Computed values

TASK gives trigonal Be2ZnAs2 (P3m1) a DOS near EF (about ±0.2 eV) of 0.070 states/eV per atom.
v2-sregTM predicts that tetragonal NiPt (P4/mmm) (on the lattice of RuPt) has a DOS near EF (about ±0.2 eV) of 1.273 states/eV per atom, an average vF of 3.469 10⁵ m/s, a degree of spin polarisation around EF of -67.05 % and a maximum spin magnetic moment on a single atom of 0.899 Bohr magnetons. As measured, unstrained Ni0.5Pt0.5 (alloy, Fm-3m) has an ordered moment of 0.28 μB (for Ni, magnetic diffuse neutron scattering).
mBEEF predicts that Hf2W3Pt (R-3m) has a DOS near EF (about ±0.2 eV) of 0.793 states/eV per atom.
GGA-PBEsol gives L12 Fe3Ga (Pm-3m) (+1% biaxial strain in the (001) plane) a DOS near EF (about ±0.2 eV) of 0.549 states/eV per atom, an average vF of 2.631 10⁵ m/s, a degree of spin polarisation around EF of -4.90 %, a maximum spin magnetic moment on a single atom of 2.367 Bohr magnetons, an energy difference ΔE with respect to the unstrained lattice of 0.604 meV per atom and an average in-plane stress (tensile positive) of 0.807 GPa. In the lab, unstrained Fe3Ga (Fm-3m) shows an ordered moment of 2.5 μB (for Fe).
optB86b-vdW gives Sr2CuO4 (I4/mmm) a DOS near EF (about ±0.2 eV) of 0.651 states/eV per atom.
GGA-PBEsol gives FeCuN (P4/nmm) (at 12 GPa) a DOS near EF (about ±0.2 eV) of 0.918 states/eV per atom, a degree of spin polarisation around EF of -46.18 % and a maximum spin magnetic moment on a single atom of 1.371 Bohr magnetons.
MS0 gives tetragonal Ba3MgAg2 (P4/mmm) a DOS near EF (about ±0.2 eV) of 0.972 states/eV per atom.
DFT-LDA gives tetragonal LaTa2Ir2 (I4/mmm) a DOS near EF (about ±0.2 eV) of 0.646 states/eV per atom.
LDA+SOC predicts that MgAuZn2 (P4/mmm) has a DOS near EF (about ±0.2 eV) of 0.276 states/eV per atom and an average vF of 11.72 10⁵ m/s.
GGA-PBEsol predicts that monoclinic NiAg4Sn (C2/m) (on the lattice of PdAg4Sn) has a DOS near EF (about ±0.2 eV) of 0.442 states/eV per atom.
GGA-PBEsol gives tetragonal CaAu3Si (I4mm) a DOS near EF (about ±0.2 eV) of 0.360 states/eV per atom, a direction-averaged Drude plasma frequency of 5.790 eV, a ħω_p,ab of 5.819 eV, an intraband plasma energy for polarisation parallel to the c axis of 5.732 eV, a (ρλ)_avg over directions of 12.69 10⁻¹⁶ Ω m² and a ρλ perpendicular to the c-axis of 12.29 10⁻¹⁶ Ω m².
r2SCAN+SOC gives V5Mo3 (P4/mmm) (on the lattice of Ta5Mo3) a DOS near EF (about ±0.2 eV) of 1.396 states/eV per atom.
r2SCAN+rVV10 predicts that tetragonal ZrNi2Si2 (I4/mmm) (-2.25% biaxial strain in the (110) plane) has a DOS near EF (about ±0.2 eV) of 0.531 states/eV per atom, an energy difference ΔE with respect to the unstrained lattice of 14.84 meV per atom and an average in-plane stress (tensile positive) of -7.890 GPa.
LDA (VWN) gives monoclinic TaWSe3S (Pm) (+1.5% biaxial strain in the (001) plane) a DOS near EF (about ±0.2 eV) of 0.494 states/eV per atom.
DFT-LDA predicts that orthorhombic AuAg3 (Pmm2) has a DOS near EF (about ±0.2 eV) of 0.248 states/eV per atom and an average vF of 11.45 10⁵ m/s.
GGA-PBEsol gives tetragonal KBiNb2O6 (P4mm) a DOS near EF (about ±0.2 eV) of 0.358 states/eV per atom, a polycrystalline shear modulus in the Voigt-Reuss-Hill approximation of 56.26 GPa, a Hill Young's modulus EH of 150.4 GPa, a single-crystal elastic constant C11 of 212.2 GPa, a single-crystal elastic constant C12 of 128.9 GPa and a single-crystal elastic constant C13 of 87.74 GPa.
r²SCAN gives cubic Ba2SnNbO6 (Fm-3m) a DOS near EF (about ±0.2 eV) of 0.173 states/eV per atom.
HSE gives orthorhombic SnSi4C (Imm2) a DOS near EF (about ±0.2 eV) of 0.048 states/eV per atom.
vdW-DF-C09 gives Al4La (I4/mmm) (on the lattice of Mg4La) a DOS near EF (about ±0.2 eV) of 0.643 states/eV per atom.
vdW-DF3-opt2 gives tetragonal Ti2PdSb3 (P-4m2) a DOS near EF (about ±0.2 eV) of 0.732 states/eV per atom.
r2SCAN+rVV10 gives tetragonal AgTi4 (I4/mmm) a DOS near EF (about ±0.2 eV) of 1.202 states/eV per atom.
r²SCAN gives rhombohedral CuGeAsSe (R3m) a DOS near EF (about ±0.2 eV) of 0.130 states/eV per atom.
GGA-PBEsol gives cubic ScRhNiHg (F-43m) a DOS near EF (about ±0.2 eV) of 0.615 states/eV per atom, an average vF of 3.366 10⁵ m/s, a single-crystal elastic constant C11 of 140.0 GPa, a single-crystal elastic constant C12 of 162.1 GPa and a single-crystal elastic constant C44 of 67.52 GPa.
SOGGA gives rock-salt ScN (Fm-3m) (+3% uniaxial strain along [111]) a DOS near EF (about ±0.2 eV) of 0.035 states/eV per atom, an energy difference ΔE with respect to the unstrained lattice of 12.28 meV per atom and a uniaxial stress (tension positive) of 12.09 GPa.
GGA-PBEsol predicts that orthorhombic RhPtZnGa (Pmmm) has a DOS near EF (about ±0.2 eV) of 0.242 states/eV per atom, a polycrystalline shear modulus in the Voigt-Reuss-Hill approximation of 75.07 GPa, a Hill Young's modulus EH of 200.9 GPa, a direction-averaged Drude plasma frequency of 4.986 eV, a (ρλ)_avg over directions of 16.13 10⁻¹⁶ Ω m² and a Hill-averaged Poisson ratio of 0.338.
HSE predicts that hexagonal Ti4Al3 (P6/mmm) (+4.5% shear strain between [1-100] and [0001]) has a DOS near EF (about ±0.2 eV) of 0.397 states/eV per atom, an energy difference ΔE with respect to the unstrained lattice of 10.50 meV per atom and a σ_shear of 4.607 GPa.
HSE gives WP (I41md) a DOS near EF (about ±0.2 eV) of 0.422 states/eV per atom and an average vF of 5.631 10⁵ m/s.
GGA-PBEsol predicts that orthorhombic Mo2RuAl (Immm) has a DOS near EF (about ±0.2 eV) of 0.468 states/eV per atom, an average vF of 4.910 10⁵ m/s, a polycrystalline shear modulus in the Voigt-Reuss-Hill approximation of 129.0 GPa, a Hill Young's modulus EH of 330.0 GPa, a direction-averaged Drude plasma frequency of 5.737 eV and a (ρλ)_avg over directions of 9.889 10⁻¹⁶ Ω m².
optB88-vdW gives Hf3Zr (Pmm2) (on the lattice of Sc3Zr) a DOS near EF (about ±0.2 eV) of 0.896 states/eV per atom and an average vF of 3.257 10⁵ m/s.
GGA-PBEsol predicts that TaTiCN (Imm2) has a DOS near EF (about ±0.2 eV) of 0.624 states/eV per atom, an average vF of 2.314 10⁵ m/s, a polycrystalline shear modulus in the Voigt-Reuss-Hill approximation of 164.1 GPa, a Hill Young's modulus EH of 413.2 GPa, a direction-averaged Drude plasma frequency of 3.225 eV and a (ρλ)_avg over directions of 13.14 10⁻¹⁶ Ω m².
TPSS predicts that CaF2-type platinum dialuminide (+2.4% uniaxial strain along [111]) has a DOS near EF (about ±0.2 eV) of 0.394 states/eV per atom, an average vF of 9.904 10⁵ m/s, an energy difference ΔE with respect to the unstrained lattice of 3.897 meV per atom and a uniaxial stress (tension positive) of 2.710 GPa.
LAK gives WC-type niobium nitride (+1.2% shear strain between [11-20] and [0001]) a DOS near EF (about ±0.2 eV) of 0.063 states/eV per atom, an energy difference ΔE with respect to the unstrained lattice of 1.052 meV per atom and a σ_shear of 2.540 GPa.